Simulation summary

formula, symmetry, case, method, remark, result, measured
BiLiMg, No. 216, -, r²SCAN+D3(BJ), doubtful, average Fermi velocity 6.433 10⁵ m/s, -
Cs3ZnCl5, I4/mcm, -, PBE, -, average volume per atom 37.4 Å^3/atom, "volume 34.39 Å³/atom (292 K, diffraction)"
Al2GaP3, No. 156, (11-20) in-plane biaxial strain of -1%, GFN1-xTB (tight binding), -, average volume per atom 21.5 Å^3/atom, -
sodium bismuth disulfide, No. 166, -, r2SCAN, -, average volume per atom 23.9 Å^3/atom, -
Ni2HfSi2, No. 139, "ε = +2% along [001], all other strain components zero", RPBE, -, computed VBM–CBM gap 0.00 eV, -
Mg3ZnS4, Pm-3m, "-2.25% biaxial strain in the (001) plane, other dimensions held", PET-OMAD-S+D3(BJ) (machine-learned potential), without LO-TO splitting, ω_max(Γ) 388 cm-1, -
Si3C2Ge, No. 119, -, PET-MAD-S 1.6 (machine-learned potential), -, elastic stiffness coefficient c44 117.1 GPa, -
B20 RuGe, No. 198, -, SevenNet-l3i5 (machine-learned potential), -, average volume per atom 14.7 Å^3/atom, -
MoWSe2Te2, No. 187, (0001) in-plane biaxial strain of -2.4%, rev-vdW-DF2, -, average volume per atom 22.0 Å^3/atom, -
TiAlCaLaO6, No. 216, -, LDA, -, heat of formation -3.58 eV per atom, -
Al4Br7, No. 166, -, r2SCAN, -, density 3.132 g cm⁻³; average nearest-neighbor distance 2.541 angstrom; cell parameter a 7.346 angstrom; c lattice constant 45.41 angstrom; avg. 1NN shell distance (Al site) 2.830 angstrom, -
GaAl2In5Te8, No. 5, -, optB88-vdW, -, computed VBM–CBM gap 0.32 eV, -